zinc blende cuprous bromide by CHGNet 0.3.0 (machine-learned potential) -> average volume per atom 23.0 Å^3/atom; vs experiment: volume 23.03 Å³/atom (diffraction)
4Ha-niobium diselenide, S_Se (site 2 of 4), 1 in 24 by PET-OMat-S (machine-learned potential) (remark: doubtful: it includes the strain energy of another functional's geometry) -> substitution energy E_sub -0.28 eV